DFT results

HfZrV2Ge2 in I4mm by r2SCAN -> volume 17 Å³/atom
orthorhombic caesium peroxide (CsO) in Cmce, +1.5% uniaxial strain along [010] by r2SCAN -> volume 26 Å³/atom; vs expt.: unstrained CsO (Immm): volume 26.11 Å³/atom (diffraction)
tetragonal PbGaAlSe$_{4}$ in P4/nbm by HSE06 -> volume 27 Å³/atom
trigonal Mg$_{6}$IrPd$_{2}$ in P$\bar{3}$m1 by LAK -> volume 18 Å³/atom
low-pressure magnesium boronitride, +3% uniaxial strain along [1-100] by mBEEF -> volume 12 Å³/atom; vs expt.: unstrained Mg3BN3 (P63/mmc): volume 12.46 Å³/atom (diffraction)
monoclinic Ca$_{4}$Ir$_{2}$PdPtZn$_{2}$ in Cm by r2SCAN -> volume 21 Å³/atom
tetragonal AgIn$_{2}$PS$_{2}$ in I$\bar{4}$m2 by r2SCAN -> volume 25 Å³/atom
TiMo3N4 in P-3m1 by r2SCAN -> volume 10 Å³/atom
tetragonal LaNi$_{2}$Ge$_{2}$ in I4/mmm by LDA -> volume 17 Å³/atom
beta-germanium(IV) nitride by optB88-vdW -> volume 13 Å³/atom
orthorhombic ordered Hf$_{0.25}$Zr$_{0.75}$N in Pmmm by PBEsol -> volume 12 Å³/atom
monoclinic CaTl$_{2}$Cl$_{4}$ in C2/m by r2SCAN -> volume 30 Å³/atom
Pt5Tl in Cmmm by PET-OMat-S (machine-learned potential) -> volume 17 Å³/atom
rhombohedral ordered Sc$_{0.5}$Ga$_{0.5}$N in R$\bar{3}$m, at 2.5 GPa by PBEsol -> volume 10 Å³/atom
tetragonal Zr$_{5}$TaPd$_{2}$Zn$_{4}$ in I4/mmm by PBEsol -> volume 17 Å³/atom
monoclinic H$_{4}$CuO$_{2}$Br$_{2}$ in C2/m by PBEsol (remark: not the ground state) -> volume 15 Å³/atom
Zr2S in P63/mmc by PBEsol -> volume 20 Å³/atom
tetragonal Co$_{4}$NbV$_{3}$ in I4/mmm by HSEsol -> volume 12 Å³/atom
rhombohedral Sc$_{2}$SiGeSe$_{6}$ in R3, -3% biaxial strain in the (0001) plane by rVV10 -> volume 24 Å³/atom
cubic HfTiMoPd in F$\bar{4}$3m by HSE06 -> volume 17 Å³/atom
tetragonal VPd$_{7}$ in I4/mmm by PET-OMAD-S (machine-learned potential) -> volume 14 Å³/atom
tetragonal Ag$_{5}$Al in P4/mmm, +0.75% uniaxial strain along [100] by r2SCAN -> volume 17 Å³/atom
zinc metasilicate ilmenite, at 5 GPa by PET-OMat-S (machine-learned potential) -> volume 9 Å³/atom; vs expt.: ZnSiO3 (C2/c) at ambient pressure: volume 11.05 Å³/atom (diffraction)
hexagonal BaRh$_{3}$B$_{2}$ in P6/mmm, -2% biaxial strain in the (0001) plane by HSE06 -> volume 13 Å³/atom